Calculated properties

crystal  symmetry  method  volume [Å³/atom]  experiment
V6WOs  P4/mmm  r²SCAN  14  -
orthorhombic CrB2O3F2  Cmc2_1  r2SCAN+rVV10  10  -
orthorhombic MgBeB2C  Pnma  PBE  9  -
monoclinic AgCrOF5  Cm  r²SCAN  13  -
cubic MgCoSb  F-43m  r²SCAN  18  -
orthorhombic Na2H(OH)  Pnma  PBE  14  -
orthorhombic Si (silicon)  Pmmn  r²SCAN  21  Si (Fd-3m): volume = 20.02 Å³/atom (298 K, diffraction)
trigonal Eu2HIF2  P3m1  r²SCAN  19  -
hexagonal Au7Cd  P-6m2  r²SCAN  18  -
orthorhombic VWO4  P2_12_12  r²SCAN  11  -
orthorhombic Na2Mo6O17  Immm  r²SCAN  12  -
SrNiF5  P42/mmc  r2SCAN+U  16  -
rhombohedral FeNiSi2  R3  PBE  11  -
cubic TaRuSb  F-43m  r2SCAN+rVV10  19  -
cubic GdAu4In3  Im-3m  PBE  22  -
rhombohedral NaCd2InS4  R-3m  r2SCAN+rVV10  23  -